Simulation summary

r2SCAN+rVV10 gives Ge3Te2Se (Pmmn) a theoretical minimum direct band gap of 0.32 eV and a theoretical band gap including spin-orbit coupling of 0.20 eV.
HSE06 gives CsRb2IrH6 (Fm-3m) a theoretical minimum direct band gap of 4.61 eV, a theoretical band gap including spin-orbit coupling of 4.18 eV and a theoretical direct gap Eg,dir with spin-orbit coupling included of 4.21 eV.
HSE06 gives Cs4WF10 (I4) a theoretical minimum direct band gap of 3.87 eV, a theoretical band gap including spin-orbit coupling of 3.81 eV and a theoretical direct gap Eg,dir with spin-orbit coupling included of 3.82 eV.
HSE06 predicts that Cu3P11 (Cm) has a theoretical minimum direct band gap of 1.79 eV and a theoretical band gap including spin-orbit coupling of 1.39 eV.
HSE06 predicts that CaMg2BiN (P4/mmm) has a theoretical minimum direct band gap of 0.12 eV and a theoretical band gap including spin-orbit coupling of 0.00 eV.
r2SCAN+rVV10 gives AsOCl (C2) a theoretical minimum direct band gap of 3.63 eV.
HSE06 gives TlAgHg2Cl8 (P-1) a theoretical minimum direct band gap of 1.97 eV, a theoretical band gap including spin-orbit coupling of 1.87 eV and a theoretical direct gap Eg,dir with spin-orbit coupling included of 1.98 eV.
As measured, TeO3 (VF3-type rhombohedral (phase I, beta-TeO3), R-3c) has a band gap of 3.25 eV (powder). HSE06 predicts that TeO3 (Pnma) has a theoretical minimum direct band gap of 2.88 eV, a theoretical band gap including spin-orbit coupling of 2.87 eV and a theoretical direct gap Eg,dir with spin-orbit coupling included of 2.88 eV.
HSE06 predicts that Sr3YFe2O8 (Cm) has a theoretical minimum direct band gap of 1.30 eV.
HSE06 gives MgSn2Se4 (C2/m) a theoretical minimum direct band gap of 1.09 eV, a theoretical band gap including spin-orbit coupling of 0.72 eV and a theoretical direct gap Eg,dir with spin-orbit coupling included of 1.07 eV.
HSE06 gives C12H10Cl2N2Zn (P-1) a theoretical minimum direct band gap of 3.27 eV and a theoretical band gap including spin-orbit coupling of 3.15 eV.
HSE06 predicts that C13H16N4O2 (P2_12_12) has a theoretical minimum direct band gap of 4.96 eV and a theoretical band gap including spin-orbit coupling of 4.96 eV.